Calculated properties

compound & symmetry & case & theory & remark & result & expt. \\
\hline
AlB₂P₂As & P3m1 & ε_biax = +1% in the (101̄0) plane & DFT-r2SCAN & - & volume 15.3 Å³ per atom & - \\
Ti2TaNbW4 & P2/m & +1.5% uniaxial strain along [100] & SCAN & - & density of states within about 0.2 eV of the Fermi level 1.044 states/eV per atom & - \\
CdMgSe₂ & P3m1 & - & DFT-PBEsol & - & density 4.497 g/cm³; mean distance to the nearest neighbour 2.592 Å; lattice constant a 4.265 Å; lattice constant c 6.906 Å; mean distance from the Mg site to its 4 nearest neighbours 2.579 Å & - \\
H₂TaNbO₆ & R3 & - & LAK & - & theoretical smallest direct gap 3.400 eV & - \\
rock-salt hafnium nitride & Fm3̄m & - & PET-OMat-S (machine-learned potential) & - & volume 11.6 Å³ per atom & volume 11.53 Å³/atom (diffraction) \\
tetragonal bismuth chloride oxide & P4/nmm & under an applied pressure of 2 GPa & PBE+D3(BJ) & - & lattice constant a 3.884 Å; lattice constant c 7.171 Å; density 7.994 g/cm³; mean distance to the nearest neighbour 2.559 Å; shortest distance from O to its first shell of neighbours 2.319 Å; longest distance from O to its first shell of neighbours 2.319 Å & BiOCl (tetragonal, E0_1 type, P4/nmm) at ambient pressure: density 7.717 g/cm³; BiOCl (tetragonal, P4/nmm) at ambient pressure: a = 3.892, c = 7.376 Å (powder, XRD) \\
GeSi₂N₄ & P2₁/m & ε_biax = -1.6% in the (001) plane & DFT-PBE & - & lattice constant a 7.665 Å; lattice constant b 2.935 Å; lattice constant c 7.859 Å; density 3.970 g/cm³; mean distance to the nearest neighbour 1.749 Å; shortest distance from N to its first shell of neighbours 1.732 Å & - \\
CdZnSi₂O₆ & R3 & - & mBJ & - & theoretical smallest direct gap 5.183 eV & - \\
Cd₂SeTe & P3m1 & uniaxial strain ε = -1% along [11̄00] & DFT-PBEsol & doubtful: the gap is so narrow that the bands may be crossed or inverted & theoretical band gap 0.14 eV & - \\
FeCoB2 & I-4m2 & -2.25% biaxial strain in the (001) plane & MACE-MPA-0 (machine-learned potential) & - & energy relative to the unstrained cell 10.86 meV/atom; mean in-plane stress, positive in tension -10.23 GPa & - \\
GaAlPSb & Pmm2 & - & DFT (LDA) & - & bulk modulus 70 GPa & - \\
SiC₇ & P4̄3m & ε_biax = +0.8% in the (001) plane & DFT-PBEsol & - & lowest optical phonon at the zone centre (negative if imaginary) 519.4 cm⁻¹ & - \\
γ′-Pt₃Al & - & at the lattice parameters of Pt₃Ni & DFT-PBE & - & density of states within about 0.2 eV of the Fermi level 0.664 states/eV per atom; mean Fermi velocity 3.843 10⁵ m/s & - \\
Sn₂GeSiO₈ & Pmmm & +4.5% shear, axes [010] and [100] & PBE0 & - & theoretical band gap 3.68 eV & - \\
CuAu-ordered GaInP₂ & P4̄m2 & under an applied pressure of 1.5 GPa & PET-MAD-S 1.6+D3(BJ) (machine-learned potential) & - & volume 22.1 Å³ per atom & - \\
CaSrSn₂O₆ & Pmm2 & - & DFT-PBE & without LO-TO splitting & highest zone-center phonon 724 cm⁻¹ & - \\